SiO2 (C2/m): theory against experiment

Volume
- calculated, r2SCAN+rVV10: 16.78 Å³/atom
- calculated, r2SCAN meta-GGA: 19.76 Å³/atom
- calculated, BEEF-vdW: 17.12 Å³/atom
- expt.: 19.52 Å³/atom (340 K, diffraction)